HSE06 hybrid DFT gives Ba4NI4F (#23) a theoretical band gap of 2.52 eV. r2SCAN meta-GGA predicts that Ti6CuAgN2 (#59) has a theoretical band gap of 0.00 eV. HSE06 hybrid DFT predicts that LaSeF (#194) has a theoretical band gap of 2.60 eV. Experiment gives it a band gap of 2.81 eV (powder, diffuse reflectance). HSE06 hybrid DFT predicts that CaMgAsH (#129) has a theoretical band gap of 1.38 eV. HSE06 hybrid DFT gives hexagonal NiSe a theoretical band gap of 1.16 eV. HSE06 hybrid DFT gives NaLiBe2As2 (#164) a theoretical band gap of 2.00 eV. r2SCAN meta-GGA gives Fe6GaGe (#225) a theoretical band gap of 0.00 eV. r2SCAN meta-GGA gives RbSnCl3 (#160) a theoretical band gap of 4.68 eV.